First-principles data

ordered Hf0.2Ti0.8N (space group Immm), (001) surface, slab thickness = 22.9 Å
functional: PBE
theoretical band gap: 0.00 eV

InGaAlN3 (space group P2_1), (001) surface, slab thickness = 4.9 Å
functional: HSE06@PBE
theoretical band gap: 2.48 eV

Ga2AlPAs2 (space group Imm2), (010) surface, 6.0 Å film
functional: HSE06@PBE
theoretical band gap: 0.94 eV

MnCoSi (space group Pnma)
functional: r2SCAN
theoretical band gap: 0.00 eV

WSeTe (space group P-3m1), sheet, 3 layers
functional: r2SCAN+D3(BJ)
theoretical band gap: 0.33 eV

TaWN2 (space group P3m1), (11-20) surface, slab thickness = 9.1 Å
functional: PBE
theoretical band gap: 0.00 eV

ZrP2 (space group Pnma), (010) surface, 7.0 Å film
functional: BLYP
theoretical band gap: 0.00 eV

rhombohedral CrCl3 (space group R-3)
functional: LDA
theoretical band gap: 1.35 eV
expt.: optical gap 1.76 eV (single crystal, low-temperature absorbance)

Si2GeO6 (space group C2)
functional: PBE
theoretical band gap: 4.80 eV

ordered LaGa0.5Al0.5O3 (space group R-3)
functional: LDA
theoretical band gap: 4.24 eV

BN (space group Fmm2), two-dimensional crystal, number of layers: 2
functional: rev-vdW-DF2
theoretical band gap: 4.09 eV
expt.: BN (hexagonal, P63/mmc): band gap 5.9 eV (monolayer, 298 K, approximate value)

HfSnO4 (space group Pmma)
functional: PBE0@PBE
theoretical band gap: 5.44 eV

Cs2PdBiAs (space group Amm2)
functional: r2SCAN
theoretical band gap: 0.76 eV

ZrSiC2 (space group R3m), (11-20) surface, 9.9 Å film
functional: rSCAN
theoretical band gap: 0.95 eV

ordered Al0.5Ga0.5P0.5As0.25Sb0.25 (space group Cm), (010) surface, slab thickness = 4.0 Å
functional: HSE06@PBE
theoretical band gap: 2.40 eV

LiSbTe2 (space group P-3m1), (10-10) surface, slab thickness = 11.1 Å
functional: optB88-vdW
theoretical band gap: 0.81 eV

AuBe (space group P2_13), (001) surface, slab thickness = 7.0 Å
functional: PBE
theoretical band gap: 0.00 eV
expt.: bulk AuBe (P213): band gap 0 eV (a metal, no gap)

ordered Hf0.5Zr0.5O2 (space group Pc), (010) surface, slab thickness = 15.1 Å
functional: HSE06@PBE
theoretical band gap: 5.29 eV

Cs2WCl6, thin film exposing the (110) face, roughly 7 Å in thickness, outermost Cl sites occupied by I
functional: HSE06
theoretical band gap: 0.32 eV

CsRbGeF6 (space group F-43m), (110) surface, slab thickness = 6.4 Å
functional: HSE06@PBE
theoretical band gap: 8.24 eV

HfTaB4 (space group Immm)
functional: PBE
theoretical band gap: 0.00 eV

ordered W0.75Mo0.25 (space group Cmmm), (010) surface, slab thickness = 4.5 Å
functional: r2SCAN
theoretical band gap: 0.00 eV

BiSb3Te6 (space group Pm), sheet, 1 layer
functional: PBE+D3(BJ)
theoretical band gap: 0.80 eV
expt.: bulk BiSb3Te6 (alloy, R-3m): band gap 0.17 eV (FTIR absorption edge)

ordered MgSi0.5Ge0.5O3 (space group Cm)
functional: PBE+D3
theoretical band gap: 3.21 eV

ordered MgSe0.4Te0.6 (space group C2/m)
functional: PBE0@PBE
theoretical band gap: 2.16 eV

L12 Pd3Fe (space group Pm-3m), (111) surface, slab thickness = 8.8 Å
functional: revPBE
theoretical band gap: 0.00 eV
expt.: bulk Pd3Fe (Pm-3m): band gap 0 eV (a metal, no gap)

alpha-Ga, (010) surface, slab thickness = 3.9 Å
functional: PBE+D3(BJ)
theoretical band gap: 0.00 eV
expt.: bulk Ga (Cmce): band gap 0 eV (a metal, no gap)

InAl2P2As (space group P3m1), (11-20) surface, slab thickness = 8.0 Å
functional: HSE06@PBE
theoretical band gap: 1.87 eV

quartz (SiO2) (space group P3_121), (0001) surface, slab thickness = 10.9 Å
functional: HSE06@PBE
theoretical band gap: 5.66 eV
expt.: bulk SiO2 (quartz, P3121): band gap 9.0 eV (approximate)

PtPdGe2 (space group Pmn21), (100) surface, 9.1 Å film
functional: PBE
theoretical band gap: 0.00 eV

AgCuZn2 (space group P4/mmm), (110) surface, slab thickness = 4.3 Å
functional: WC
theoretical band gap: 0.00 eV

ordered Mg0.5Cd0.5I1.5Cl0.5, two-dimensional crystal
functional: HSE06@PBE
theoretical band gap: 3.05 eV